DFT results

Within r²SCAN+rVV10, NaSH [P63mc] is found to have a magnetic moment of 0.0 μ_B/atom. Within r²SCAN+rVV10, rhombohedral NaLi$_{2}$Cu$_{2}$S$_{3}$ [R$\bar{3}$m, no. 166] is found to have a theoretical density of 3.40 g/cm3, a decomposition energy (negative if stable) of 16 meV per atom, a cohesive energy of 3.68 eV/atom and a N(E$_{F}$) of 0.37 per eV per atom. Within DFT (r2SCAN), TlPb3S4 [Pm-3m] is found to have a mean atomic volume of 26 Å^3/atom. Within r²SCAN+D4, hexagonal AlTeBr$_{3}$Cl$_{4}$ [P6$_{3}$mc, no. 186] is found to have a mean atomic volume of 36 Å^3/atom. orthorhombic Y$_{3}$Tc [Pnma, no. 62] was studied in DFT (PBEsol), where its direction-averaged CLTE (PBEsol, full QHA, T = 300 K) equals 8.9 10⁻⁶/K and its fraction of the positive thermal expansion canceled by negative-Grüneisen modes at 300 K (PBEsol) equals 0.0 %. AlB2-type TaB2 [P6/mmm] was studied in PBEsol, quasi-harmonic to first order, where its α$_{L}$ (directional mean, 300 K, PBEsol) equals 6.4 10⁻⁶/K, its average linear thermal expansion coefficient from 300 to 1000 K calculated with PBEsol equals 8.0 10⁻⁶/K and its average Grüneisen parameter at 300 K (PBEsol) equals 1.93. When TaB2 (P6/mmm) is measured, the linear thermal expansion coefficient is 8.2 10⁻⁶/K. Within DFT (PBEsol), Ta2O5 [I-4] is found to have a ΔH$_{f}$ of -2.9 eV/atom. In the lab, Ta2O5 (phase not stated) shows a formation enthalpy of -486 kcal/mol, or -3.011 eV/atom (298 K). Within DFT (r2SCAN), MgPd4Ga3 [Im-3m] is found to have a solar absorptivity of a planar surface of 27 %, a localised surface plasmon Q factor (−ε$_{1}$/ε$_{2}$) for 633 nm light of 1.49, a reflectance at 633 nm of 68 %, a visible light transmission (VLT) at 10 nm film thickness of 52 % and a polarization-dependent reflectance difference (633 nm) of 0 points. Within r²SCAN+D4, monoclinic TaIBr$_{2}$F$_{6}$ [C2, no. 5] is found to have a magnetic moment of 0.0 μ_B/atom. Within DFT (r2SCAN), orthorhombic Mg$_{2}$GeO$_{4}$ [Pnma, no. 62] is found to have a mean atomic volume of 11 Å^3/atom. Measurements on Mg2GeO4 (Fd-3m) find a volume of 10.01 Å³/atom (diffraction). tetragonal YMgSn [I4/mmm, no. 139] was studied in DFT (r2SCAN), where its α²F-weighted log-average phonon energy from r2SCAN equals 15.7 meV and its electron–phonon coupling constant times mean square phonon energy in r2SCAN equals 66 meV². Tl2ZnGeSe4 [I-42m] was studied in r²SCAN+rVV10, where its theoretical density equals 6.94 g/cm3, its decomposition energy (negative if stable) equals -5 meV per atom and its cohesive energy equals 3.19 eV/atom. Within r²SCAN+rVV10, ZnBe2Br6 [Pmm2] is found to have a ΔH$_{f}$ of -1.1 eV/atom. Within phonons alone in PBEsol, at 300 K, V2AlC MAX phase [P63/mmc] is found to have an electron mean free path λ (300 K) of 8.1 nm. Within DFT (PBEsol), trigonal YGa$_{2}$Si$_{2}$ [P$\bar{3}$m1, no. 164] is found to have a resistivity of a square wire of width 8 nm at 300 K of 23.6 μΩ cm. Within Pollmann-Büttner model on r²SCAN+rVV10, with the ions' screening, hexagonal RbNaTe [P$\bar{6}$2m, no. 189] is found to have a direct excitonic binding energy corrected for screening by lattice polarization of 0.0783 eV and a direct exciton radius including ionic screening of 13.2 Å. Within DFT (r2SCAN), hexagonal CaNiAl$_{9}$ [P6$_{3}$/mmc, no. 194] is found to have a ΔH$_{f}$ of -0.2 eV/atom. Within r²SCAN+rVV10, orthorhombic KHgAs [Cmcm, no. 63] is found to have a mean atomic volume of 31 Å^3/atom. Experimentally, KHgAs (P63/mmc) has a volume of 29.24 Å³/atom (diffraction). Within DFT (r2SCAN), LiRhH2 [P4/mmm] is found to have a magnetic moment of 0.0 μ_B/atom. orthorhombic LaSiBi [Cmcm, no. 63] was studied in r²SCAN+rVV10, where its theoretical density equals 7.47 g/cm3, its cohesive energy equals 4.60 eV/atom and its N(E$_{F}$) equals 0.294 per eV per atom. Within DD-RSH-CAM with spin-orbit coupling, rhombohedral AgCdTeI [R3m, no. 160] is found to have a calculated DD-RSH-CAM E$_{g}$(min. direct) − E$_{g}$(fundamental) of 0.00 eV. Within r²SCAN+rVV10, hexagonal CaPb$_{2}$P$_{2}$ [P6$_{3}$/mmc, no. 194] is found to have an electron effective mass for density of states calculations of 0.95 m0, a lightest principal electron mass of 0.26 m0, a maximum directional electron effective mass of 0.33 m0, a vertical energy gap from the conduction band edge to the next band up of 0.69 eV, a DOS effective mass m$_{d}$* for holes of 0.29 m0 and a lowest hole effective mass in any crystal direction of 0.12 m0. Within r²SCAN+rVV10, orthorhombic TlInCl$_{2}$ [Amm2, no. 38] is found to have a highest hole effective mass in any crystal direction of 3.20 m0, an energy separation to the next band at the valence band maximum of 1.90 eV, a minimum CB to CB+1 separation ΔE$_{min}$ around the CBM of 0.96 eV and a smallest separation ΔE$_{min}$ to the next band for near-edge hole states of 1.73 eV. tetragonal BaY$_{2}$S$_{2}$F$_{4}$ [I4mm, no. 107] was studied in optB86b-vdW, where its mean atomic volume equals 18 Å^3/atom.